Calculated properties

compound, space group, case, theory, result, lab value
SrNiGa3 intermetallic, #63, -, DFT-r2SCAN, absolute value of the nuclear quadrupole coupling constant of nickel 7.11 MHz; highest Ni NQR frequency 3.57 MHz, -
Sc4NSe3, #65, -, DFT-r2SCAN, reflectance dip wavelength 390 nm; dip reflectance 22 %, -
Sc6InP2Se3, C2/m, -, DFT-r2SCAN, EFG Vzz (In) 11.8 ×10²¹ V/m²; asymmetry parameter η of the In EFG tensor 0.37; absolute value of the nuclear quadrupole coupling constant of indium 221 MHz; highest In NQR frequency 36.4 MHz; EFG Vzz (P) 0.35 ×10²¹ V/m²; asymmetry parameter η of the P EFG tensor 0.08, -
nickel cobalt sulfide Ni2CoS3, #156, -, DFT-r2SCAN, average Bader volume per Ni atom 12.0 Å³; average Bader volume per Co atom 12.1 Å³; average Bader volume per S atom 20.8 Å³, -
Y2NiRh4B4, Fmmm, -, DFT-r2SCAN, interband part of Im ε(ω) at a photon energy of 3 eV 9.9; interband part of Im ε(ω) at a photon energy of 5 eV 9.0, -
Sc2FeCu intermetallic, #225, -, DFT-r2SCAN, Sc 3d orbital occupancy per atom 2.0; centre of gravity of the occupied Sc 3d states with respect to the Fermi energy -1.73 eV; Fe 3d orbital occupancy per atom 7.0; centre of gravity of the occupied Fe 3d states with respect to the Fermi energy -1.35 eV; Cu 3d orbital occupancy per atom 9.7; centre of gravity of the occupied Cu 3d states with respect to the Fermi energy -3.52 eV, -
Ac5Os2O12, C2/m, -, DFT-r2SCAN, magnitude of the Os spin magnetic moment with spin-orbit coupling 0.65 μB, -
cadmium zinc selenide CdZn3Se4, #215, -, DFT-HSE06, theoretical minimum direct band gap 2.10 eV; theoretical Eg (with SOC) 1.96 eV; theoretical minimum vertical band gap in the presence of SOC 1.96 eV, "CdZn3Se4 (alloy, F-43m): band gap 2.46 eV (film, 15 K, photoluminescence)"
Fe2AsI8, Cm, -, r2SCAN+U+rVV10, theoretical Eg 1.03 eV, -
β-strontium disilicide, -, -, DFT-r2SCAN, "unscreened intraband plasma energy 3.65 eV; minimum principal-axis bare plasma energy ħω_p,min 2.86 eV; first (lowest) plasmon energy 13.89 eV; plasmonic figure of merit −ε′/ε″ at 633 nm 0.33; solar absorptivity of the opaque material 44 %; light transmittance τv of a 10 nm layer 42 %", -
In2SnBi intermetallic, #99, -, r2SCAN+rVV10, reflectivity at 450 nm 86 %; reflectivity at 550 nm 84 %; reflectivity at 633 nm 82 %; reflectivity at 650 nm 83 %, -
CaPd(CO3)2, #148, -, DFT-r2SCAN, EFG Vzz (O) 12.0 ×10²¹ V/m²; asymmetry parameter η of the O EFG tensor 0.89; absolute value of the nuclear quadrupole coupling constant of oxygen 7.40 MHz; highest O NQR frequency 1.99 MHz, -
Ti3Au2Ga3 intermetallic, #71, -, DFT-r2SCAN, Ti 3d orbital occupancy per atom 2.9; centre of gravity of the occupied Ti 3d states with respect to the Fermi energy -1.48 eV; Au 5d orbital occupancy per atom 9.6; centre of gravity of the occupied Au 5d states with respect to the Fermi energy -5.27 eV; Ga 4s orbital occupancy per atom 1.1; centre of gravity of the occupied Ga 4s states with respect to the Fermi energy -6.81 eV, -
RaPb(BO3)2, #148, -, r2SCAN with spin–orbit coupling, valence-band spin-splitting energy 0.00 meV; spin-splitting coefficient αVB 0.00 eV Å; spin-orbit-induced spin splitting in the conduction band 0.00 meV; spin-splitting coefficient α for conduction electrons 0.00 eV Å, -
rock-salt barium selenide, #225, -, DFT-r2SCAN, r2SCAN band gap without spin-orbit coupling 2.36 eV, "band gap 3.42 eV (NaCl structure, 2 K, indirect, X-Gamma)"
V12Sn3Bi intermetallic, #47, -, DFT-r2SCAN, theoretical Eg (with SOC) 0.00 eV, -
thallium copper scandium sulfide TlCuScS3, #11, -, DFT-r2SCAN, DOS at EF with SOC 0.44 per eV per atom, -
CuCd2(AsO4)2, P-1, -, DFT-r2SCAN, distance to the convex hull 0.0 meV/atom; cohesive energy 3.98 eV/atom; mass per unit volume 5.30 g/cm³, -
Ta3Nb4Mo2, C2/m, -, DFT-r2SCAN, EFG Vzz (Mo) -2.20 ×10²¹ V/m²; asymmetry parameter η of the Mo EFG tensor 0.31; absolute value of the nuclear quadrupole coupling constant of molybdenum 1.17 MHz; highest Mo NQR frequency 0.345 MHz, -
potassium lithium neptunium sulfide K2Li2NpS4, #12, -, r2SCAN shifted to the HSE06 gap, refractive index n for 589 nm light polarised at 7° to the c axis 2.03; refractive index at 589 nm nearly normal to the bc plane 2.16; refractive index nb at 589 nm 2.26, -
KSn2I5, I4/mcm, 119Sn Mössbauer spectrum, r2SCAN+rVV10, δ(Sn) relative to CaSnO3 or SnO2 3.81 mm/s; nuclear quadrupole splitting of Sn -0.96 mm/s; EFG Vzz (Sn) 11.1 ×10²¹ V/m²; asymmetry parameter η of the Sn EFG tensor 0.54, -
TaMo8 intermetallic, #139, -, DFT-r2SCAN, smallest molybdenum–molybdenum separation d_min 2.69 Å; nearest-neighbour Ta–Mo distance 2.77 Å, -
Li2GaBO4, #82, -, DFT-r2SCAN, nearest-neighbour B–O distance 1.49 Å; nearest-neighbour Ga–O distance 1.84 Å; nearest-neighbour Li–O distance 1.92 Å, -
C9H6AuClN3PS3, #2, -, r2SCAN+rVV10 shifted to the HSE06 gap, zero-frequency electronic refractive index 1.95; ion-clamped dielectric constant 3.81; refractive index at 589 nm 2.01; birefringence Δn at long wavelengths 0.250; Δn at 589 nm 0.265; Abbe number 21, -